Simulation summary

When unstrained Al2O3 (θ, C2/m) is measured, the band gap is 7.4 eV. DFT (PBE) predicts that theta-aluminum(III) oxide ((001) in-plane biaxial strain of +0.5%) has a computed band gap of 4.4 eV.
Experimentally, CdSnO3 (perovskite) has a band gap of 3.0 eV. HSE06@PBE gives CdSnO3 in R32 a computed band gap of 2.0 eV.
In the lab, unstrained ZnS (P63mc) shows a band gap of 3.87 eV. HSE06@PBE predicts that wurtzite zinc monosulfide (+0.8% strain applied along the [11-20] axis) has a computed band gap of 3.4 eV.
In experiments on Ga2AlN3 (alloy, P63mc), the band gap is 4.09 eV (film, photoluminescence peak). RPBE gives Ga2AlN3 in P3m1 a computed band gap of 2.5 eV.
r2SCAN+rVV10 gives ReSnS₄ in P-6m2 (at 1 gigapascals) a computed band gap of 0.0 eV.
As measured, MgO (Fm-3m) has a band gap of 7.77 eV (reflectance). GW (G0W0 from LDA) predicts that wurtzite MgO in P63mc has a computed band gap of 5.8 eV.
WC gives In2GaN2Sb in P3m1 a computed band gap of 0.0 eV.
hybrid DFT (HSE06) gives ordered InSe₀.₇₅S₀.₂₅ in P3m1 a computed band gap of 1.2 eV.
HSE06@PBE predicts that cubic K2ReBr6 in Fm-3m (-1% biaxial strain in the (111) plane) (remark: not the ground state) has a computed band gap of 2.5 eV.
As measured, GaTe0.5Se0.5 (alloy, monoclinic, C2/m) has a band gap of 1.8 eV (nanostructure, photoluminescence). DFT (LDA) gives ordered GaTe₀.₅Se₀.₅ in Cm ([100]–[010] shear strain: +1.5%) a computed band gap of 0.0 eV.
r2SCAN+D3(BJ) gives BiSbBr in Cm a computed band gap of 0.2 eV.
Measurements on PbS0.5Se0.5 (alloy, Fm-3m) find a band gap of 0.33 eV (300 K). r2SCAN+rVV10 predicts that ordered PbS₀.₅Se₀.₅ in P4/nmm has a computed band gap of 0.5 eV.
SCAN predicts that Sn₂ZrSr₃O₉ in Cmmm ((010) in-plane biaxial strain of +1%) has a computed band gap of 3.2 eV.
PBE+D3(BJ) gives half-Heusler SnCuMg a computed band gap of 0.0 eV.
DFT (PBEsol) gives WAl2B2 in Imm2 (remark: doubtful: the gap is so narrow that the bands may be crossed or inverted) a computed band gap of 0.1 eV.
DFT (LDA) gives TiSiC2 in P3m1 (+1.5% biaxial strain in the (0001) plane) a computed band gap of 1.1 eV.
GW (G0W0 from PBE) gives ZnNaHF₂ in Pmmm (at 5 gigapascals) a computed band gap of 5.4 eV.
DFT (PBEsol) predicts that MoTa in I4₁/amd has a computed band gap of 0.0 eV.
TPSS gives Ti₂ZrN₃ in C2/m ((010) in-plane biaxial strain of +1.2%) a computed band gap of 0.0 eV.
As measured, unstrained In0.5Ga0.5P (CuPt-ordered, R3m) has a band gap of 1.85 eV (298 K, ordered alloy, smallest gap observed). GW (G0W0 from PBE) predicts that CuPt-ordered In₀.₅Ga₀.₅P in R3m ((0001) in-plane biaxial strain of +1.5%) has a computed band gap of 1.0 eV.
AM05 gives Mg2STe in R3m a computed band gap of 1.5 eV.
hybrid DFT (HSE06) predicts that aluminum orthotantalate (AlTaO₄) in Cm (ordered Cm structure with 50% unlike-atom pairs) has a computed band gap of 5.1 eV.
DFT (LDA) predicts that ordered Ga₀.₅Sc₀.₅N in Cm has a computed band gap of 2.1 eV.
DFT (PBE) predicts that gamma''-iron mononitride (+1.6% strain applied along the [110] axis) has a computed band gap of 0.0 eV.
HSE06@PBE predicts that antifluorite dilithium selenide in Fm-3m has a computed band gap of 3.8 eV.
revPBE gives a 2D form of SnPbO₂ (-0.75% uniaxial strain along the shortest lattice vector) a computed band gap of 2.3 eV.
AM05 gives Ni₃PdGe₄ in Pm a computed band gap of 0.0 eV.
DFT (PBEsol) predicts that Al₂CuLi in Fm-3m has a computed band gap of 0.0 eV.
GLLB-SC gives Cd₃BeS₂Se₂ in P3m1 ((11-20) in-plane biaxial strain of -0.5%) a computed band gap of 2.0 eV.
rev-vdW-DF2 gives ordered TiSe₁.₅Te₀.₅ in P3m1 (with the lattice vectors of Mo₂Se₃Te) a computed band gap of 0.0 eV.
Measurements on HgTe (F-43m) find a band gap of 0.0 eV (300 K). HSE06@PBE predicts that cinnabar HgTe in P3121 has a computed band gap of 0.7 eV.
As measured, SnO2 (rutile, P42/mnm) at ambient pressure has a band gap of 3.7 eV. DFT (PBEsol) gives rutile tin(IV) oxide (at 8 gigapascals) (remark: doubtful) a computed band gap of 1.3 eV.